{"formula": "Na₂Bi₂S₃Te", "sg": "No. 8", "case": "uniaxially strained by -0.8% along [100]", "xc": "PBE0@PBE", "calculated minimum direct band gap [eV]": 2.513}
{"formula": "Zr₂TiN₃", "sg": "No. 10", "xc": "PET-OMAD-S (machine-learned potential)", "GH [GPa]": 135.7, "Hill Young's modulus EH [GPa]": 343.7, "ν_VRH": 0.267, "aggregate compressional wave velocity VP [km/s]": 7.893, "polycrystalline transverse sound velocity [km/s]": 4.454, "elastic-constant Debye temperature TD [K]": 662.8}
{"formula": "AlN", "sg": "No. 225", "xc": "PBE+D3", "remark": "without LO-TO splitting", "top zone-centre optical mode [cm⁻¹]": 458, "experiment": "AlN (F-43m): highest zone-centre phonon = 646 cm⁻¹ (film, infrared spectroscopic ellipsometry)"}
{"formula": "delta-WN", "sg": "P-6m2", "case": "-0.5% biaxial strain in the (11-20) plane", "xc": "GGA-PBEsol", "remark": "without LO-TO splitting", "top zone-centre optical mode [cm⁻¹]": 493}